Simulation summary

At the CHGNet 0.3.0 (machine-learned potential) level, Rb2PuO2Cl4 (C2/m) (+1.6% biaxial strain in the (001) plane) shows a cell volume per atom of 30 A^3/atom. As measured, unstrained Rb2PuO2Cl4 (C2/m) has a volume of 26.12 Å³/atom (100 K, diffraction).
At the HSEsol level, Ti$_2$RuNi$_2$Si$_5$ (I4mm, No. 107) (I4mm ordering, 56% unlike pairs) shows a theoretical E$_{gap}$ of 0.0 eV.
According to SevenNet-l3i5 (machine-learned potential), Fe$_2$Pt$_3$Pd$_7$ (C2/m, No. 12) has a cell volume per atom of 15 A^3/atom.
According to r2SCAN+rVV10, SnNS$_3$ (R$\bar{3}$, No. 148) has a cell volume per atom of 20 A^3/atom.
According to SevenNet-l3i5+D3(BJ) (machine-learned potential), Sn$_2$SiGeO$_8$ (I$\bar{4}$m2, No. 119) has a cell volume per atom of 11 A^3/atom.
According to rVV10, FeNb$_2$S$_6$ (Cc, No. 9) has a N(E) within ~0.4 eV of E$_F$ of 0.396 states/eV per atom, a spin polarization near the Fermi level of 11.27 %, a largest on-site spin moment of 0.946 μB and an energy relative to the Cm ordering with 67% unlike pairs of 39.71 meV/atom.
At the GGA-PBEsol level, Sn$_5$Se$_7$ (C2/m, No. 12) shows an E$_f$ of -0.4 eV atom⁻¹.
At the rVV10 level, C$_7$H$_7$Cl$_2$CuN$_7$ (P$\bar{1}$, No. 2) (pressurized to 1.5 GPa) (remark: doubtful: the cell isn't fully relaxed) shows a lowest optical phonon frequency at Γ (imaginary shown as negative) of 24.59 1/cm.
According to HSE06 hybrid DFT, Co$_4$Al$_3$Si (R3, No. 146) (under +3.6% shear between [1$\bar{1}$00] and [0001]) has a theoretical E$_{gap}$ of 0.0 eV.
According to GGA-PBEsol, Ti$_2$Nb$_3$Cu$_5$ (P4/mmm, No. 123) has a bulk modulus B of 164 GPa.
According to HSE06 hybrid DFT, Rh$_2$Pt$_2$Cu$_3$ (C2/m, No. 12) has a N(E) within ~0.2 eV of E$_F$ of 0.573 states/eV per atom.
At the r2SCAN meta-GGA level, Cd3HgS4 (Amm2) (+1.5% biaxial strain in the (010) plane, other dimensions held) shows a directional harmonic mean hole mass ⟨1/m$_h$*⟩⁻¹ of 0.425 m0, a median optical transition energy of 5.340 eV, an E(ε) − E(0) of 4.353 meV/atom and an average in-plane stress (tensile positive) of 1.885 GPa.
According to DFT-LDA, Ag2HgSiSeTe3 (P1) has a theoretical E$_{gap}$ of 0.3 eV.
At the r2SCAN meta-GGA level, TaNb6 (I4/mmm) shows a N(E) within ~0.2 eV of E$_F$ of 1.469 states/eV per atom.
According to GGA-PBEsol, Ba$_2$ZnO$_3$ (P$\bar{3}$m1, No. 164) has an E$_f$ of -2.0 eV atom⁻¹.
According to r2SCAN meta-GGA, Au$_6$In$_5$Bi (R32, No. 155) has a N(E) within ~0.4 eV of E$_F$ of 0.348 states/eV per atom.
At the MACE-MPA-0 (machine-learned potential) level, MgCd$_2$Sc$_6$Pb$_3$ (C2/m, No. 12) shows an E$_f$ of -0.3 eV atom⁻¹.
According to rMS-RPBEl, Ni4Cu5Al3 (P3m1) has a N(E) within ~0.4 eV of E$_F$ of 0.463 states/eV per atom.
According to LAK, La$_6$C$_2$BiSb (Fm$\bar{3}$m, No. 225) has a N(E) within ~0.2 eV of E$_F$ of 0.683 states/eV per atom.
At the HSEsol level, ReWCr10 (P-1) (+3% biaxial strain in the (001) plane) shows a N(E) within ~0.4 eV of E$_F$ of 0.501 states/eV per atom, an E(ε) − E(0) of 36.90 meV/atom and an average in-plane stress (tensile positive) of 16.16 GPa.
According to PET-OMAD-S (machine-learned potential), AgZnIn$_2$ (R$\bar{3}$m, No. 166) ((0001)-plane biaxial strain: +2.4%) has an E(ε) − E(0) of 4.940 meV/atom and an average in-plane stress (tensile positive) of 1.562 GPa.
At the TPSS level, NiAs-type MgTe (P63/mmc) (+4.5% biaxial strain in the (0001) plane) shows a cell volume per atom of 28 A^3/atom. As measured, unstrained MgTe (P63mc) has a volume of 32.42 Å³/atom (diffraction).
At the GGA-PBEsol level, M'-LuTaO$_4$ ((010)-plane biaxial strain: +1.5%) shows a theoretical direct band gap of 4.223 eV.
At the PBEsol+D3 level, C$_{12}$H$_{18}$Cd$_2$Cl$_4$N$_6$Te$_2$ (P$\bar{1}$, No. 2) shows a theoretical direct band gap of 1.893 eV.
At the PBEsol+DMFT level, LiVPtZn (F$\bar{4}$3m, No. 216) shows a maximum long-time d-shell magnetic moment in the paramagnetic phase of 0.194 μB, a highest instantaneous on-site magnetic moment of the d electrons of 2.097 μB and a quasiparticle mass enhancement factor m*/m$_b$ of 1.306.
According to GGA-PBEsol, Pb$_2$NbO$_4$ (I4/mmm, No. 139) (remark: without LO-TO splitting) has a highest optical phonon frequency at Γ of 541 1/cm.
According to GGA-PBEsol, TiMnCo$_4$Pb$_2$ (P4/nmm, No. 129) has a lowest optical phonon frequency at Γ (imaginary shown as negative) of 55.91 1/cm.
According to r2SCAN meta-GGA, Co$_5$NiSe$_8$ (F$\bar{4}$3m, No. 216) has a cell volume per atom of 17 A^3/atom.
According to SCAN+rVV10, K$_2$LaYO$_4$ (P2/m, No. 10) has an E$_f$ of -3.0 eV atom⁻¹.
At the sX-LDA level, Li2MgSn (F-43m) shows a cell volume per atom of 19 A^3/atom.
At the GGA-PBEsol level, CsRbBr$_2$I$_4$ (R$\bar{3}$m, No. 166) (remark: without LO-TO splitting) shows a highest optical phonon frequency at Γ of 168 1/cm.
According to r2SCAN+SOC, Ti$_3$SbO$_2$ (P$\bar{3}$m1, No. 164) (pressurized to 6 GPa) has a cell volume per atom of 12 A^3/atom.